{"formula": "cubic CaLi2Ga", "sg": "No. 225", "xc": "HSE06 hybrid DFT", "average volume per atom [Å³/atom]": 20}
{"formula": "rock-salt aluminum phosphide", "xc": "DFT (PBEsol)", "elastic stiffness coefficient c44 [GPa]": 35.64, "isotropic Poisson ratio (VRH)": 0.308, "longitudinal wave speed cL in a polycrystal [km s⁻¹]": 7.584, "speed of sound (shear waves, polycrystal) [km s⁻¹]": 3.991, "θD from elastic constants [K]": 527.2, "experiment": "AlP (F-43m): Debye temperature 687 K (300 K)"}
{"formula": "monoclinic CBr2OS", "sg": "No. 14", "xc": "r2SCAN+D3(BJ)", "remark": "doubtful", "effective mass of electrons [m₀]": 2.57}
{"formula": "tetragonal molybdenum monoboride", "xc": "PET-MAD-S 1.6 (machine-learned potential)", "average volume per atom [Å³/atom]": 10, "experiment": "volume 10.23 Å³/atom (diffraction)"}
{"formula": "trigonal Hf3TaP4", "sg": "No. 156", "xc": "PET-OMAD-S (machine-learned potential)", "remark": "without LO-TO splitting", "maximum zone-center phonon frequency (no LO-TO splitting) [1/cm]": 412}
{"formula": "orthorhombic Sr2SnSb2", "sg": "No. 71", "xc": "PET-OMAD-S (machine-learned potential)", "compression modulus [GPa]": 40}
{"formula": "monoclinic Li2CuBiS4", "sg": "No. 7", "xc": "LC-ωPBE", "theoretical bandgap [eV]": 5.6}
{"formula": "orthorhombic TiNbRu4Co2", "sg": "No. 25", "xc": "SevenNet-0 (machine-learned potential)", "Hill shear modulus [GPa]": 34.89, "E_VRH [GPa]": 99.51, "isotropic Poisson ratio (VRH)": 0.426, "longitudinal wave speed cL in a polycrystal [km s⁻¹]": 5.216, "speed of sound (shear waves, polycrystal) [km s⁻¹]": 1.870, "θD from elastic constants [K]": 263.7}
{"formula": "Ni2N", "sg": "Pbcn", "case": "on the lattice of Mn2N", "xc": "DFT-LDA", "density of states within about 0.4 eV of the Fermi energy [states/eV per atom]": 0.994}
{"formula": "tetragonal Li5PS", "sg": "No. 123", "xc": "MACE-MPA-0 (machine-learned potential)", "compression modulus [GPa]": 41}
{"formula": "monoclinic Fe2Pt3Ni2", "sg": "No. 8", "case": "-2% biaxial strain parallel to (010)", "xc": "PBEsol+DMFT", "largest long-lived d-shell local moment in the paramagnetic state [μB]": 2.565, "largest equal-time local magnetic moment of any d shell [μB]": 2.786}
{"formula": "monoclinic aluminum antimonide (AlSb)", "sg": "No. 8", "xc": "DFT (PBEsol)", "theoretical bandgap [eV]": 0.0, "experiment": "AlSb (phase not stated): band gap 1.6 eV (indirect, conduction minimum at X)"}
{"formula": "orthorhombic MgZr3Ir2NiIn2", "sg": "No. 38", "xc": "DFT-LDA", "average volume per atom [Å³/atom]": 18}
{"formula": "NbNi4Al", "sg": "F-43m", "xc": "PET-OMat-S (machine-learned potential)", "compression modulus [GPa]": 197}
{"formula": "CdHgZn2Te4", "sg": "Pm", "case": "+1.2% biaxial strain in the (001) plane", "xc": "HSE06 hybrid DFT", "longest Te bond length in the first coordination shell [Å]": 2.852, "strain along the (001) plane normal [%]": -0.982}
{"formula": "trigonal Pb2SeTe", "sg": "No. 156", "xc": "r2SCAN meta-GGA", "elastic stiffness coefficient c11 [GPa]": 41.56, "elastic stiffness coefficient c12 [GPa]": 46.25, "elastic stiffness coefficient c13 [GPa]": 11.41, "elastic stiffness coefficient c33 [GPa]": 48.06, "elastic stiffness coefficient c44 [GPa]": 8.88}
{"formula": "SnMg2S3", "sg": "P3m1", "xc": "r2SCAN meta-GGA", "ΔEf [eV/atom]": -1.1}
{"formula": "tetragonal Cd4MnPd5", "sg": "No. 123", "case": "FM spin arrangement", "xc": "DFT-LDA", "ΔEf [eV/atom]": -0.3}
{"formula": "monoclinic RbLiPb2S3", "sg": "No. 8", "xc": "HSE12s+SOC", "theoretical minimum direct energy gap [eV]": 2.036, "mh* (harmonic average over directions) [m₀]": 1.500}
{"formula": "scheelite-type YVO4", "sg": "I41/a", "case": "+2.4% biaxial strain in the (100) plane, other dimensions held", "xc": "r2SCAN meta-GGA", "remark": "doubtful", "effective mass of electrons [m₀]": 3.01}
{"formula": "monoclinic CCl3F3Si", "sg": "No. 12", "xc": "r2SCAN+D3(BJ)", "remark": "doubtful", "effective mass of electrons [m₀]": 2.13}
{"formula": "CrMn2Pt", "sg": "Fm-3m", "xc": "DFT-LDA", "remark": "doubtful", "density of states within about 0.2 eV of the Fermi energy [states/eV per atom]": 1.227, "mean Fermi speed [10⁵ m/s]": 2.076, "spin polarisation of the electronic states near the Fermi level [%]": -5.29, "highest spin magnetic moment among all atomic sites [μB]": 2.663}
{"formula": "tetragonal Fr2CuCl5", "sg": "No. 123", "case": "+1.5% biaxial strain in (001), no Poisson relaxation", "xc": "DFT (PBEsol)", "remark": "doubtful: the k-mesh, or the interpolation on it, may be too coarse", "total magnetic moment per atom [μB/atom]": 0.1}
{"formula": "tetragonal Co6LiZnGa4", "sg": "No. 139", "case": "+1% biaxial strain in (100), no Poisson relaxation", "xc": "DFT-LDA", "theoretical bandgap [eV]": 0.0}
{"formula": "orthorhombic Co5PtAl6", "sg": "No. 65", "xc": "DFT (PBEsol)", "power reflection coefficient at 589 nm [%]": 45.42, "optical constant n at 589 nm": 2.637, "extinction coefficient κ (λ = 589 nm)": 2.469, "optical constant n at 193 nm": 2.262, "extinction coefficient κ (λ = 193 nm)": 2.321}
{"formula": "hexagonal vanadium monoselenide (VSe)", "sg": "No. 194", "case": "-1.2% biaxial strain parallel to (10-10)", "xc": "DFT (PBEsol)", "remark": "not the ground state", "average volume per atom [Å³/atom]": 16, "experiment": "unstrained VSe (P63/mmc): volume 16.59 Å³/atom (diffraction)"}
{"formula": "rhombohedral Mg2Sc2Pt3", "sg": "No. 166", "xc": "RPA@r2SCAN", "ΔEf [eV/atom]": -1.0}
{"formula": "monoclinic lithium cyanide (LiCN)", "sg": "No. 9", "case": "external pressure of 0.5 GPa", "xc": "HSE06+BSE", "binding energy of the lowest zero-momentum exciton [eV]": 2.582, "energy of the lowest optically active exciton [eV]": 4.122, "589 nm refractive index with excitonic contributions included": 1.643}
{"formula": "trigonal beryllium sulfide (BeS)", "sg": "No. 164", "xc": "r2SCAN+D3(BJ)", "mh* (harmonic average over directions) [m₀]": 0.809}
{"formula": "orthorhombic Pd3Ag", "sg": "No. 65", "xc": "r2SCAN meta-GGA", "average volume per atom [Å³/atom]": 15}
{"formula": "orthorhombic CuSbTe", "sg": "No. 31", "xc": "MACE-MPA-0 (machine-learned potential)", "min. optical phonon freq. at Γ (imag. as negative) [1/cm]": 45.67}
{"formula": "Np3Se4", "sg": "I-43d", "case": "+1.2% uniaxial strain along [001]", "xc": "MACE-MPA-0 (machine-learned potential)", "E(ε) − E(0) [meV/atom]": 1.360, "tension-positive uniaxial stress [GPa]": 1.522}